Simulation summary

Within PET-OMAD-S (machine-learned potential), GaInN$_2$ [P3m1] is found to have a cell volume per atom of 13 Å³ per atom.
Within rVV10, rocksalt thorium monosulfide is found to have a calculated energy gap of 0.0 eV. In experiments on it, the band gap is 0 eV (a metal, no gap).
CuScO2 [P4/mmm] was studied in DFT (LDA), where its electronic density of states near the Fermi level (within about 0.2 eV) equals 0.298 states/eV per atom and its Fermi-surface average of v$_F$ equals 5.195 10⁵ m/s.
Within PET-OMat-S (machine-learned potential), titanium carbide [P6$_3$/mmc] (-1% biaxial strain parallel to (10$\bar{1}$0)) is found to have a cell volume per atom of 12 Å³ per atom. When unstrained TiC (Fm-3m) is measured, the volume is 10.13 Å³/atom (diffraction).
Within DFT-PBE, CoNiSi$_2$ [Pmn2$_1$] is found to have an electronic density of states near the Fermi level (within about 0.2 eV) of 0.324 states/eV per atom.
Within DFT-PBE, SnWO$_5$ [I4mm] (in the TiWO$_5$ lattice) is found to have a nearest-neighbor distance averaged over all atoms of 1.829 angstrom and a mean distance d$_{avg}$ of the 5 nearest atoms from the Sn site of 1.939 angstrom.
Within MACE-MPA-0 (machine-learned potential), Bi$_2$FeAlO$_6$ [R3] (remark: not the ground state; without LO-TO splitting) is found to have a highest optical phonon frequency at Γ of 616 cm-1.
ZrHfO$_4$ [P$\bar{4}$m2] was studied in optB88-vdW, where its calculated energy gap equals 4.2 eV.